vanadium aluminium carbide MAX phase | r2SCAN | cell volume per atom: 11.8 A^3/atom
titanium(IV) selenide (TiSe2) [Pbcn], biaxially strained by -2.4% in the (001) plane | rMS-RPBEl | cell volume per atom: 21.6 A^3/atom; vs expt.: unstrained TiSe2 (P-3m1): volume 21.60 Å³/atom (diffraction)
K4H3F [I4/mmm] | r²SCAN+D3(BJ) | cell volume per atom: 20.8 A^3/atom
RhNi2Mg3 [P4/mmm] | LDA | cell volume per atom: 13.5 A^3/atom
1T-tantalum(IV) telluride [P-3m1] | r²SCAN+D3(BJ) | cell volume per atom: 27.2 A^3/atom; vs expt.: TaTe2 (C2/m): volume 26.32 Å³/atom (diffraction)
Ba2Sr3Pd [C2/m] | PBEsol (remark: doubtful: it relaxed to a cell whose proportions differ from the given one's by over 8%) | cell volume per atom: 47.3 A^3/atom
Sc2In2C [R-3m] | r2SCAN | cell volume per atom: 20.2 A^3/atom
HfNb [P2_1/m] | TPSS | cell volume per atom: 19.7 A^3/atom
CuInSn [P4_2/mmc] | r²SCAN+D3(BJ)-ATM | cell volume per atom: 21.1 A^3/atom
epsilon-indium sulphide, biaxially strained by -3% in the (11-20) plane | HSE06 | cell volume per atom: 21.5 A^3/atom; vs expt.: unstrained In2S3 (R-3c): volume 21.83 Å³/atom (diffraction)
Rb2PoI6 [I4/m] | PET-MAD-S 1.6 (machine-learned potential) | cell volume per atom: 45.5 A^3/atom
InGa4N2As3 [R3m] | r2SCAN | cell volume per atom: 18.9 A^3/atom
HfAu4Zn [Cmmm] | HSE06 | cell volume per atom: 17.5 A^3/atom
Sc5Co4Ni [P4/mmm], ε_[100] = +1.6%, uniaxial | HSE06 (remark: doubtful: the cells may be in different spin or electronic states, so their differences needn't come from the stated change) | cell volume per atom: 16.6 A^3/atom
Zr2SSeTe2 [Imm2] | r2SCAN | cell volume per atom: 29.7 A^3/atom
Cu2CaGeTe4 [I-42m], biaxially strained by -1.6% in the (100) plane | LDA | cell volume per atom: 28.8 A^3/atom
WTiC [P-3m1] | r²SCAN+SOC | cell volume per atom: 12.6 A^3/atom
MgCd3S4 [R3m] | r2SCAN | cell volume per atom: 24.7 A^3/atom
Pb2Hg4Se3S3 [P1] | HISS+SOC (remark: doubtful: it relaxed to a cell whose proportions differ from the given one's by over 8%) | cell volume per atom: 29.6 A^3/atom
zinc telluride (ZnTe) | LDA | cell volume per atom: 26.6 A^3/atom; vs expt.: volume 28.22 Å³/atom (diffraction)
WC-type molybdenum monophosphide | HSE06 | cell volume per atom: 14.1 A^3/atom; vs expt.: volume 14.35 Å³/atom (diffraction)
ZrGeSb [P4/nmm] | r2SCAN | cell volume per atom: 21.2 A^3/atom
Pb4STe3 [C2/m] | r2SCAN | cell volume per atom: 32.6 A^3/atom
rock-salt silver monobromide | r2SCAN | cell volume per atom: 24.2 A^3/atom; vs expt.: volume 24.07 Å³/atom (diffraction)